Computed values

1. ordered Hf₀.₅Zr₀.₅SSe [Cm], 2D form, number of layers: 2: PBE+D3(BJ) cleaving energy 0.4 J/m²
2. PdCu₄Al₄Sn [Cm]: PBEsol length of lattice vector a 12.31 angstrom, cell parameter along the b axis 4.154 angstrom, unit-cell parameter c 7.006 angstrom
3. ordered SnSi₁.₅Ge₀.₅C₂ [P3m1]: LDA calculated energy band gap 0.0 eV
4. Sc2In [P63/mmc]: PBEsol density of states within about 0.2 eV of the Fermi energy 1.358 states/eV per atom
5. ordered Zr₀.₂₅Ti₀.₇₅N [Pm3̄m], point defect Vac_Zr×, vs. pure elements, 32 atoms/cell: rev-vdW-DF2 (remark: doubtful: it includes the strain energy of another functional's geometry) energy of formation 4.0 eV
6. In₂GaP₂As [Imm2]: PET-OMat-S (machine-learned potential) enthalpy of formation -0.3 eV atom⁻¹
7. ordered MgS₀.₅Se₀.₃₇₅Te₀.₁₂₅ [P3m1], point defect Sᵢ×, 48-atom supercell: r2SCAN greatest distance moved by any host atom 1.161 angstrom
8. Zr₃C₂ [R3̄c], (0001) facet, film thickness 8.0 Å: PBE (remark: doubtful: it includes the strain energy of another functional's geometry) surface energy per unit area 1.2 J/m²
9. LiMg₇ [P6̄m2]: PBEsol density of states within about 0.4 eV of the Fermi energy 0.376 states/eV per atom
10. FeCoB [Fmmm], (110) surface, 3.5 Å film: PBEsol magnetic moment 1.1 μB per atom
11. Pt₃SSe₅ [Cm]: PBE+D3(BJ) average interlayer spacing 4.807 angstrom
12. InSb, thin film exposing the (110) face, film thickness ~9 Å: r²SCAN+rVV10 ionisation energy 4.8 eV
13. WNi [P4/mmm], (110) facet, film thickness 9.3 Å: r2SCAN density of states within about 0.2 eV of the Fermi energy 0.850 states/eV per atom
14. ordered Ga₀.₅Al₀.₅As₀.₇₅P₀.₂₅ [Pm], point defect Si_Ga (next to 2 As and 2 P), 1/8 substitution: PBEsol ΔE_sub 1.3 eV
15. BiSbTe3 [R3m], sheet, 1 layer: PBEsol+D3(BJ) calculated direct gap E_g,dir 0.997 eV
16. ordered Al₀.₂₅In₀.₇₅P₀.₅As₀.₅ [P1]: RPBE hole effective mass m_h* harmonically averaged over directions 0.165 mₑ
17. MgGeN2 [P3m1], (11-20) surface, 4.9 Å film: HSE06@PBE calculated energy band gap 1.9 eV [measured: MgGeN2 (Pna21): band gap 4.28 eV (film, optical transmittance)]
18. ordered W₀.₅Mo₀.₅Se₂, 2D form: PBEsol calculated largest spacing between adjacent energy levels near the Fermi level 1.558 eV, calculated E_LUMO − E_HOMO 1.558 eV
19. Cs₂NaBiF₆ [P4/mmm], point defect Vac_F× (6-fold site), 30-atom supercell: PBEsol greatest distance moved by any host atom 0.461 angstrom
20. CaSn₃Se₂S₂ [P4/mmm]: MACE-MPA-0+D3(BJ) (machine-learned potential) enthalpy of formation -0.9 eV atom⁻¹
21. GeSn4SiN8 [Pm]: PBEsol (remark: doubtful) hole effective mass m_h* harmonically averaged over directions 6.273 mₑ
22. Na₃Cl₂I [P3̄m1], point defect Vac_Na× (next to 6 Cl), vs. pure elements, 24 atoms/cell: SevenNet-0+D3(BJ) (machine-learned potential) energy of formation 3.2 eV
23. Pt₃Ge₂ [Cmcm]: PBEsol enthalpy of formation -0.5 eV atom⁻¹
24. ordered BiSb₃Se₀.₅S₅.₅ [Pm]: rev-vdW-DF2 excess enthalpy over a mechanical mixture of Cm BiSb₃Se₆ and Cm BiSb₃S₆ -2.100 meV/atom
25. wurtzite MgO, (112̄0) facet, film thickness 6.6 Å: MACE-MPA-0+D3(BJ) (machine-learned potential) surface energy per unit area 1.7 J/m² [measured: MgO (Fm-3m): mean surface energy 1 J/m² (298 K, in vacuum)]
26. antifluorite Na₂Te, (110) facet, film thickness 15.5 Å: LDA (remark: doubtful: it includes the strain energy of another functional's geometry) surface energy per unit area 0.3 J/m²
27. Hg2MgZn5S4Te4 [P1]: MACE-MPA-0+D3(BJ) (machine-learned potential) compression modulus 48 GPa
28. Ga₂NAs [R3m], (112̄0) facet, film thickness 7.3 Å: PBE nearest-neighbor distance averaged over all atoms 2.066 angstrom, slab thickness between the outermost nuclei 6.691 angstrom, shortest interatomic contact 1.904 angstrom
29. AlBNP [P3m1], point defect B_P×, vs. pure elements, 36 atoms/cell: LDA (remark: doubtful: it includes the strain energy of another functional's geometry) energy of formation 2.6 eV
30. MoO₃-II [P2₁/m]: r²SCAN+rVV10 (remark: doubtful) hole effective mass m_h* harmonically averaged over directions 1.710 mₑ
31. NaTaO3 [Cmcm], (100) surface, 14.4 Å film: MS2 (remark: doubtful: it includes the strain energy of another functional's geometry) surface energy per unit area 0.3 J/m²
32. YFe₂Si₂ [I4/mmm], (100) facet, film thickness 3.9 Å: PBEsol (remark: doubtful) work function φ 4.4 eV